{"formula": "YNiO(BO₃)", "sg": "Pnma, #62", "xc": "r2SCAN+U", "volume [Å³ per atom]": 11}
{"formula": "GeSi₂N₄", "sg": "R3̄, #148", "xc": "r2SCAN+rVV10", "volume [Å³ per atom]": 11}
{"formula": "Bi₂InOsO₇", "sg": "Amm2, #38", "xc": "r2SCAN meta-GGA", "volume [Å³ per atom]": 14}
{"formula": "V2Bi", "sg": "I4/mmm", "xc": "r2SCAN+rVV10", "volume [Å³ per atom]": 20}
{"formula": "alpha-triphosphorus pentanitride", "sg": "C2/c, #15", "measured": "P3N5 (Imm2): volume = 9.25 Å³/atom (diffraction)", "xc": "r2SCAN meta-GGA", "volume [Å³ per atom]": 12}
{"formula": "NaSrP", "sg": "P6̄2m, #189", "xc": "r2SCAN meta-GGA", "volume [Å³ per atom]": 25}
{"formula": "Y₂Pt₃Si", "sg": "Pmc2₁, #26", "case": "nonmagnetic calculation", "xc": "r2SCAN meta-GGA", "volume [Å³ per atom]": 19}
{"formula": "MgAlPO", "sg": "I4̄m2, #119", "xc": "r2SCAN+rVV10", "volume [Å³ per atom]": 15}
{"formula": "NaZnFeO₃", "sg": "Cc, #9", "xc": "r2SCAN meta-GGA", "volume [Å³ per atom]": 13}
{"formula": "Ca₂SnSiTe₆", "sg": "P1̄, #2", "xc": "r2SCAN meta-GGA", "volume [Å³ per atom]": 36}
{"formula": "LaAlZrO₅", "sg": "C2, #5", "xc": "r2SCAN meta-GGA", "volume [Å³ per atom]": 12}
{"formula": "CaMn3Ge", "sg": "I4/mmm", "xc": "r2SCAN meta-GGA", "volume [Å³ per atom]": 19}
{"formula": "MgGa2TiO6", "sg": "P2/c", "xc": "r2SCAN meta-GGA", "volume [Å³ per atom]": 10}
{"formula": "SrLa2O4", "sg": "I4/mmm", "xc": "r2SCAN meta-GGA", "volume [Å³ per atom]": 18}
{"formula": "molybdenum dioxide", "sg": "Pnma, #62", "case": "nonmagnetic calculation", "measured": "MoO2 (P21/c): volume = 10.96 Å³/atom (diffraction)", "xc": "r2SCAN meta-GGA", "volume [Å³ per atom]": 11}
{"formula": "TaMn3Co4", "sg": "I4/mmm", "xc": "revTPSS", "volume [Å³ per atom]": 11}
{"formula": "Ba₃LaCuAs₄", "sg": "P2₁/c, #14", "xc": "r2SCAN meta-GGA", "volume [Å³ per atom]": 32}
{"formula": "orthorhombic gallium ferrite", "xc": "r2SCAN+U", "volume [Å³ per atom]": 10}
{"formula": "Mn2Fe2OsF15", "sg": "Cc", "xc": "r2SCAN+U", "volume [Å³ per atom]": 13}
{"formula": "TaMoO", "sg": "P2₁, #4", "xc": "r2SCAN meta-GGA", "volume [Å³ per atom]": 14}
{"formula": "Cu₂SnPS₄F", "sg": "P4/nmm, #129", "xc": "r2SCAN+rVV10", "volume [Å³ per atom]": 19}
{"formula": "RhSiSe₃Cl", "sg": "P2₁/m, #11", "xc": "r2SCAN+rVV10", "volume [Å³ per atom]": 24}
{"formula": "NaRh₂NbO₆", "sg": "P2₁/m, #11", "xc": "r2SCAN+rVV10", "volume [Å³ per atom]": 11}
{"formula": "Al₃O₄", "sg": "C2/c, #15", "xc": "r2SCAN meta-GGA", "volume [Å³ per atom]": 9}
{"formula": "Sr₂Al₂Se₅", "sg": "C2/c, #15", "xc": "r2SCAN meta-GGA", "volume [Å³ per atom]": 28}
{"formula": "Al₂HfTe₅", "sg": "C2/m, #12", "xc": "r2SCAN+rVV10", "volume [Å³ per atom]": 33}
{"formula": "Bi2O3", "sg": "P212121", "measured": "Bi2O3 (P-421c): volume = 16.88 Å³/atom (diffraction)", "xc": "r2SCAN meta-GGA", "volume [Å³ per atom]": 16}
{"formula": "indium antimonide", "sg": "C2/m, #12", "measured": "InSb (F-43m): volume = 34.12 Å³/atom (diffraction)", "xc": "r2SCAN+rVV10", "volume [Å³ per atom]": 35}
{"formula": "InAl3N4", "sg": "P63mc", "xc": "r2SCAN meta-GGA", "volume [Å³ per atom]": 12}
{"formula": "Nb₂V₅MnSiB₄", "sg": "P4cc, #103", "xc": "r2SCAN meta-GGA", "volume [Å³ per atom]": 11}
{"formula": "NiZr₂O₅", "sg": "C2/c, #15", "xc": "r2SCAN+U", "volume [Å³ per atom]": 10}
{"formula": "V₃Ni₂Si", "sg": "Fd3̄m, #227", "xc": "DFT (PBEsol)", "volume [Å³ per atom]": 12}